First-principles data

Formula & Symmetry & System & Method & Remark & Result & measured \\
\hline
VNbSe$_4$ & P$\bar{6}$m2 & neutral missing vanadium atom, 24-atom supercell, referenced to the pure elements & PBE+D3(BJ) & - & ΔE$_f$ 3.79 eV & - \\
Fe$_2$Ni$_3$(001) slab & Immm & film thickness 19.0 Å & GGA-PBE & - & surface energy per unit area 2.34 J/m² & - \\
GeSc$_2$SeTe$_3$(010) slab & Imm2 & film thickness 5.7 Å & GGA-PBEsol & doubtful: it includes the strain energy of another functional's geometry & surface energy per unit area 0.31 J/m² & - \\
PdPBr & P2$_1$2$_1$2$_1$ & - & GGA-PBE & - & calculated smallest direct gap 0.321 eV & - \\
PbZnPF(100) slab & P4/nmm & film thickness 5.9 Å & GGA-PBEsol & - & calculated smallest direct gap 0.990 eV & - \\
Ti$_2$SeS & Imm2 & - & GGA-PBE & - & cell volume per atom 16.1 Å^3/atom & - \\
CoNiGe$_2$(010) slab & Pmc2$_1$ & film thickness 17.8 Å & LDA & doubtful: it includes the strain energy of another functional's geometry & surface energy per unit area 2.23 J/m² & - \\
antifluorite potassium oxide & - & substitutional Cl on the O site, sublattice concentration 1/8 & r²SCAN & doubtful & total spin moment per cell 0.099 Bohr magnetons; maximum spin magnetic moment on a single atom 0.001 Bohr magnetons & - \\
trigonal S2Te2VW & P3m1 & Br_Te (next to 3 W), with 25% bromine & PBE+D3(BJ) & - & unit-cell edge length a 3.293 Å; c-axis length 12.82 Å; avg. dopant–NN distance (3 neighbors) 2.705 Å; lattice volume change on a per-atom basis -1.486 % & - \\
RbAgIn2Br8 & P-1 & - & PET-OMat-S+D3(BJ) (machine-learned potential) & - & G$_{VRH}$ 8.74 GPa; modulus of elasticity (Hill average) 23.23 GPa; frequency of the highest optical mode at Γ in the computed cell 216.9 1/cm; ν (Hill average) 0.329; longitudinal acoustic velocity (polycrystalline average) 2.685 km/s; transverse acoustic velocity v$_T$ in polycrystalline form 1.356 km/s & - \\
SnSSe & Pmn2$_1$ & two-dimensional crystal, 2 layers thick & PBE+D3(BJ) & - & cleavage energy E$_{cl}$ 0.34 J/m² & - \\
TaAs2 & C2/m & Ge substituting for As (6-fold site), 12.5% Ge & GGA-PBEsol & - & unit-cell edge length a 9.358 Å; lattice parameter b 3.324 Å; c-axis length 7.799 Å; avg. dopant–NN distance (6 neighbors) 2.686 Å; lattice volume change on a per-atom basis -0.124 % & - \\
zincblende cadmium selenide(110) slab & F$\bar{4}$3m & film thickness 4.4 Å & HSEsol & - & calculated smallest direct gap 2.738 eV & bulk CdSe (sphalerite, F-43m): band gap 1.7 eV (300 K, direct) \\
MoN (molybdenum mononitride) & P6$_3$/mmc & substitutional O on the N site, doped with 6.25% oxygen & GGA-PBE & - & density of states N(E) averaged over approximately E$_F$ ± 0.4 eV 0.466 states/eV per atom & - \\
Sb2Te3 & Pnma & - & PBE+D3(BJ) & - & calculated smallest direct gap 0.415 eV & - \\
ordered MoTe0.25Se0.25S1.5 & - & 2D sheet & HSE06@PBE & doubtful & valence band maximum below the vacuum level 5.46 eV & - \\
GaAl$_5$As$_6$ & C2/m & - & LDA & - & density of states N(E) averaged over approximately E$_F$ ± 0.4 eV 0.285 states/eV per atom & - \\
GeSiO4 & P21 & (001) surface, 21.4 Å film & LDA & - & valence band maximum below the vacuum level 8.35 eV & - \\
Ti$_2$NbAl$_3$ & P$\bar{3}$m1 & substitutional Sn on the Al site (11-fold site), sublattice concentration 1/18 & GGA-PBE & doubtful: it includes the strain energy of another functional's geometry & substitutional energy 0.46 eV & - \\
GaAlO3 & Cm & N substituting for O (next to 3 Ga), 16.7% N & mBJ & doubtful & calculated maximum gap around the Fermi energy 2.920 eV & GaAlO3 (alloy, R-3c): band gap 6.45 eV (film, XPS energy-loss onset) \\
Ga3As2Sb & P3m1 & Se substituting for Sb (site 1 of 2), 1 in 6 & r²SCAN & - & unit-cell edge length a 4.120 Å; c-axis length 20.16 Å; avg. dopant–NN distance (4 neighbors) 2.569 Å; lattice volume change on a per-atom basis -0.271 % & - \\
WMoSe$_4$ & Cm & - & MACE-MPA-0+D3(BJ) (machine-learned potential) & - & cell volume per atom 20.4 Å^3/atom & - \\
MgCd$_3$Zn$_4$O$_8$ & Cm & neutral missing Zn atom (site 1 of 3), simulation box of 32 atoms & GGA-PBEsol & doubtful: the moment doesn't fit the electron count, so bands are partly filled on this k-mesh & total spin moment per cell 1.773 Bohr magnetons; maximum spin magnetic moment on a single atom 0.317 Bohr magnetons & - \\
TaSe$_2$ (tantalum diselenide) & P6$_3$/mmc & two-dimensional crystal, 1-layer-thick film & LDA & - & cleavage energy E$_{cl}$ 0.25 J/m² & - \\